DFT results

- Pt2Pd2Co3Ni in C2/m: DFT-PBEsol bulk modulus 232 GPa
- orthorhombic NbV3Ni2 intermetallic in Fmm2: DFT-PBEsol bulk modulus 212 GPa
- cubic cesium rubidium selenide CsRbSe in F-43m: DFT-PBEsol bulk modulus 14 GPa
- monoclinic rubidium potassium thallium chloride Rb2KTlCl4 in P2/m: DFT-PBEsol bulk modulus 19 GPa
- tetragonal Cr2Pt3 intermetallic in I4/mmm: DFT-r2SCAN (remark: doubtful: it relaxed to a cell whose proportions differ from the given one's by over 8%) bulk modulus 201 GPa
- orthorhombic copper indium telluride CuInTe2 in Pmn2_1: DFT-PBEsol bulk modulus 49 GPa [experimental value: CuInTe2 (I-42d): bulk modulus 45.4 GPa]
- cubic SrAu4Ag intermetallic in F-43m: DFT-PBEsol bulk modulus 109 GPa
- W2Mo2S7Se in P3m1: HSE06+D3(BJ) bulk modulus 76 GPa
- orthorhombic AgPSe in Pnma: DFT-PBEsol bulk modulus 59 GPa
- rhombohedral lutetium aluminum nitride Lu4Al3N7 in R3m: DFT-r2SCAN bulk modulus 210 GPa
- orthorhombic Sc4AsTe3 in Cmmm: DFT-r2SCAN bulk modulus 71 GPa
- Nb2Ag in P4/nmm: MACE-MPA-0 (machine-learned potential) bulk modulus 123 GPa
- Sr3PBr3 in Pm-3m: HISS bulk modulus 34 GPa
- rhombohedral Ga3Al2N2As3 in R3m: SevenNet-l3i5 (machine-learned potential) bulk modulus 80 GPa
- Ca2Au2AsSb in P3m1: DFT-r2SCAN bulk modulus 58 GPa
- tetragonal Al3BN2P2 in P-4m2: DFT-r2SCAN bulk modulus 157 GPa